Simulation summary

At the r2SCAN meta-GGA level, trigonal Th2Pt5In4 [P3m1] shows a magnetic moment of 0.00 μB per atom.
According to linear response in PBEsol, tetragonal RbCd2Bi2 [I4/mmm] has an electron-phonon coupling λ of 0.78.
According to r2SCAN+rVV10, UNCl3 [Cmcm] has a density of 4.91 g/cm³, an energy above competing phases of 232 meV/atom and a cohesive energy of 4.62 eV/atom.
According to r2SCAN meta-GGA, monoclinic lithium pertechnetate [P2/c] has a theoretical band gap of 2.09 eV.
According to G₀W₀@r2SCAN, monoclinic YInCl4 [C2/c] has a theoretical excess of the least direct gap over the band gap by G0W0, before the exciton of 0.08 eV.
According to HSEsol, tetragonal RbCdInSb2 [I-4m2] has a formation energy of -0.32 eV per atom.
At the r2SCAN meta-GGA level, rhombohedral Hg9Cd [R32] shows a formation energy of 0.02 eV per atom.
According to HSEsol, hexagonal Sr3Zr3Se2S4 [P-62m] has a formation energy of -1.88 eV per atom.
At the r2SCAN meta-GGA level, MgSiO3 [Pbcn] shows a formation energy of -3.06 eV per atom. Measurements on it find a formation enthalpy of -3086.2 kJ/mol for Mg2Si2O6 (protoenstatite, 298 K).
At the r2SCAN meta-GGA level, tetragonal Na4HgIn2Ga [P-4m2] shows a formation energy of -0.21 eV per atom.
At the r2SCAN+rVV10 level, Ca2MgMn6P6 [R-3] shows a density of 3.69 g/cm³, an energy above competing phases of 19 meV/atom and a cohesive energy of 4.09 eV/atom.
At the r2SCAN meta-GGA level, C15 GdFe2 [Fd-3m] shows a magnetic moment of 1.12 μB per atom. In experiments on it, the saturation moment per atom is 1.309 μB (polycrystal, 5 K, SQUID magnetometry).